DFT results

We ran HSE06 on KInW2O8 (P-3m1) and found that its computed lowest direct bandgap is 6.339 eV.
We ran r2SCAN+D3(BJ) on CdSbO2F (#11) (-0.5% biaxial strain in the (100) plane) and found that its computed lowest direct bandgap is 2.640 eV.
We ran HSE06+D3 on C5N4 (#161) (at 1.5 GPa) and found that its computed lowest direct bandgap is 7.311 eV.
When SrCu2SiS4 (#121) is calculated with PBE0, the computed lowest direct bandgap is 3.239 eV. Experiment gives SrCu2SiS4 (P31) a smallest direct gap of 3.4 eV (powder, diffuse reflectance).
We ran HSE06 on Sn2Ge3SiN8 (#160) and found that its computed lowest direct bandgap is 2.819 eV.
When AlTaO4 (aluminum tantalum oxide) (#216) (on the lattice of AlVO4) is calculated with LC-ωPBE, the computed lowest direct bandgap is 11.91 eV.
We ran r2SCAN+D3(BJ)-ATM on C2ClNO (#2) (at 3 GPa) and found that its computed lowest direct bandgap is 3.277 eV.
When In4GaP5 (indium gallium phosphide) (#82) (-4.5% uniaxial strain along [100], other dimensions held) is calculated with r2SCAN+D3(BJ)-ATM, the computed lowest direct bandgap is 1.373 eV. Measurements on unstrained Ga0.2In0.8P (alloy, F-43m) find a band gap of 1.54 eV (single crystal, 300 K, direct, absorption).
We ran HSE06 on BaCaAs2 (P-6m2) (-2% uniaxial strain along [1-100]) and found that its computed lowest direct bandgap is 1.013 eV, its strain energy Es is 2.384 meV/atom and its axial stress under uniaxial loading (tensile positive) is -1.194 GPa.
We ran HSE06+D3(BJ) on Zr2SSe2Te (#156) (on the lattice of Sn2SSe2Te) and found that its computed lowest direct bandgap is 0.796 eV.
When ScAl4N5 (scandium aluminum nitride) (#119) (-2.25% uniaxial strain along [100], other dimensions held) is calculated with r2SCANh, the computed lowest direct bandgap is 3.703 eV. Measurements on Sc0.20Al0.80N (wurtzite, P63mc) find a band gap of 5.4 eV (film, optical absorption).
We ran DD-PBE0 on SnO2 (tin oxide) (#62) (on the lattice of TiO2) and found that its computed lowest direct bandgap is 4.914 eV. In experiments on unstrained SnO2 (rutile, P42/mnm), the band gap is 3.7 eV.